Lu2O2Se [P-3m1] by hybrid DFT (HSE06) => a 3.759 Å, lattice constant c 6.710 Å, crystal density 9.319 g/cc, mean distance to the closest neighbouring atom 2.377 Å, smallest interatomic separation 2.241 Å [measured: a = 3.741 Å (single crystal, 100 K, single-crystal X-ray diffraction)]
Hf₂NiP [P2₁/m] by DFT (r2SCAN) => a 5.157 Å, lattice parameter b 3.572 Å, lattice constant c 7.407 Å, crystal density 11.53 g/cc, mean distance to the closest neighbouring atom 2.473 Å, P–neighbour distance averaged over the 2 closest atoms 2.286 Å
ordered InP₀.₈₇₅As₀.₁₂₅ [Pmmm], Sn replacing In (site 1 of 4), 1/16 substitution by DFT (r2SCAN) => a 3.894 Å, lattice parameter b 7.812 Å, lattice constant c 11.06 Å, mean dopant–neighbour distance over the 6 closest atoms 2.745 Å, relative variation of the volume per atom 0.189 %
Ta₂Pt₉In [P4/mmm] by DFT (r2SCAN) => a 3.981 Å, lattice constant c 12.00 Å
Sb₂Se₂Te [R3m], Ge replacing Sb (next to 6 Se), 1/14 substitution by r2SCAN+D3(BJ) => a 4.083 Å, lattice constant c 29.59 Å, mean dopant–neighbour distance over the 6 closest atoms 2.870 Å, relative variation of the volume per atom -1.311 %
In₅S₇ [C2/m], Se replacing S (site 3 of 4), 1/21 substitution by DFT (r2SCAN) => a 12.73 Å, lattice parameter b 3.801 Å, lattice constant c 11.53 Å, mean dopant–neighbour distance over the 4 closest atoms 2.735 Å, relative variation of the volume per atom 0.664 %
Sn5Se5S [C2/m] by DFT (r2SCAN) => a 13.04 Å, lattice parameter b 5.809 Å, lattice constant c 8.269 Å, crystal density 5.712 g/cc, mean distance to the closest neighbouring atom 2.845 Å, conventional unit cell angle β 108.7 degrees
W₂VReS₈ [Imm2] by r2SCAN+D3(BJ) => a 3.139 Å, lattice parameter b 24.66 Å, lattice constant c 5.447 Å, crystal density 6.784 g/cc, mean distance to the closest neighbouring atom 2.373 Å, W–neighbour distance averaged over the 6 closest atoms 2.399 Å
ordered SnS₀.₇₅Se₁.₂₅ [P3m1], I replacing Se (site 2 of 5), 1/15 substitution by r2SCAN+D3(BJ) => a 3.779 Å, lattice constant c 24.80 Å, mean dopant–neighbour distance over the 3 closest atoms 3.051 Å, relative variation of the volume per atom 2.214 %
Co₆PtNi₂Al₃ [P1̄], Fe replacing Ni, 1/4 substitution by DFT-PBEsol => a 4.353 Å, lattice parameter b 5.106 Å, lattice constant c 6.693 Å, mean dopant–neighbour distance over the 12 closest atoms 2.518 Å, relative variation of the volume per atom 0.177 %
MgYHgTl [F4̄3m] by DFT (r2SCAN) => a 7.259 Å
ordered In₀.₆Al₀.₄As₀.₂Sb₀.₈ [C2] by DFT (r2SCAN) => a 14.02 Å, lattice parameter b 6.304 Å, lattice constant c 9.947 Å
Y₂Ir₄NiGa₃ [C222], Rh replacing Ir (site 1 of 3), 1/12 substitution by DFT-PBEsol => a 5.636 Å, lattice parameter b 5.646 Å, lattice constant c 10.72 Å, mean dopant–neighbour distance over the 4 closest atoms 2.455 Å, relative variation of the volume per atom -0.046 %
YFe2Ga2C [P4/mmm], Lu substituting for Y, 1 in 4 by DFT (r2SCAN) => a 3.826 Å, lattice constant c 5.481 Å, mean dopant–neighbour distance over the 18 closest atoms 3.108 Å, relative variation of the volume per atom -0.628 %
SnGeS2Se2 [P3m1], I substituting for Se (next to 3 Ge), 1 in 8 by r2SCAN+D3(BJ) => a 3.648 Å, lattice constant c 12.42 Å, mean dopant–neighbour distance over the 3 closest atoms 2.936 Å, relative variation of the volume per atom 3.893 %
TaW3S7Te [P1], Br substituting for S (site 3 of 7), 1 in 14 by r2SCAN+D3(BJ) => a 3.258 Å, lattice parameter b 5.624 Å, lattice constant c 13.10 Å, mean dopant–neighbour distance over the 3 closest atoms 2.613 Å, relative variation of the volume per atom 1.117 %
Ni₅AuAgIn₅ [Cm], Pt replacing Ni (site 1 of 3), 1/15 substitution by DFT (r2SCAN) => a 9.057 Å, lattice parameter b 5.385 Å, lattice constant c 8.803 Å, mean dopant–neighbour distance over the 10 closest atoms 2.728 Å, relative variation of the volume per atom 1.300 %
galena (PbS) [Fm-3m], Au substituting for Pb, 1 in 16 by DFT (r2SCAN) => a 5.972 Å, mean dopant–neighbour distance over the 6 closest atoms 3.012 Å, relative variation of the volume per atom -0.096 %
rock-salt tin monotelluride [Fm3̄m] by DFT (r2SCAN) => a 6.373 Å, crystal density 6.321 g/cc, mean distance to the closest neighbouring atom 3.186 Å, Sn–neighbour distance averaged over the 6 closest atoms 3.186 Å [measured: a = 6.325 Å (NaCl type), density 6.445 g/cm³ (cubic, 298 K)]
SnTiO₃ [P1̄], Bi replacing Sn, 1/6 substitution by hybrid DFT (HSE06) => a 3.691 Å, lattice parameter b 6.304 Å, lattice constant c 6.757 Å, mean dopant–neighbour distance over the 3 closest atoms 2.160 Å, relative variation of the volume per atom -1.630 %
A15 Nb₃Rh, Hf replacing Nb, 1/24 substitution by DFT (r2SCAN) => a 5.156 Å, mean dopant–neighbour distance over the 14 closest atoms 3.013 Å, relative variation of the volume per atom 0.466 %
TaMo₃Se₈ [Pm], As replacing Se (site 7 of 8), dopant: As, 6.25% by r2SCAN+D3(BJ) => a 6.609 Å, lattice parameter b 3.346 Å, lattice constant c 11.60 Å, mean dopant–neighbour distance over the 3 closest atoms 2.540 Å, relative variation of the volume per atom -0.739 %
Hg2ZnTe3 [I-4m2], Bi substituting for Te (next to 4 Hg), 1 in 15 by DFT (r2SCAN) => a 4.522 Å, lattice constant c 19.46 Å, mean dopant–neighbour distance over the 4 closest atoms 2.802 Å, relative variation of the volume per atom 0.415 %
WO₃ (tungstic oxide) [Pbcn], Hf replacing W, 1/8 substitution by DFT-PBEsol => a 7.698 Å, lattice parameter b 7.698 Å, lattice constant c 7.698 Å, mean dopant–neighbour distance over the 6 closest atoms 2.037 Å, relative variation of the volume per atom 4.155 %